When ZrO2 (P42/nmc) is measured, the highest zone-centre phonon is 648 cm⁻¹ (tetragonal, powder, Raman spectroscopy).
Q: What does PBEsol+SOC give for t-zirconium oxide (remark: without LO-TO splitting)?
A: The highest zone-center phonon frequency is 640 cm⁻¹.